How well do first-principles methods describe LaZnSbO (P4/nmm)?

Lattice constant c: calculated: DFT (PBE) 9.649 Å; r2SCAN meta-GGA 9.6 Å; DFT-LDA 9.316 Å | measured: 9.538 Å (powder, 293 K, X-ray diffraction)
Lattice constant a: calculated: DFT-LDA 4.154 Å; DFT (PBE) 4.247 Å; r2SCAN meta-GGA 4.226 Å | measured: 4.227 Å (ZrCuSiAs type, tetragonal, 300 K, X-ray diffraction); 4.226 Å (powder, 293 K, X-ray diffraction)